DFT results

[PET-OMat-S (machine-learned potential)] δ-SnAu (P6₃/mmc, hexagonal): volume = 23.9 Å³ per atom [lab value: volume = 22.35 Å³/atom (diffraction)]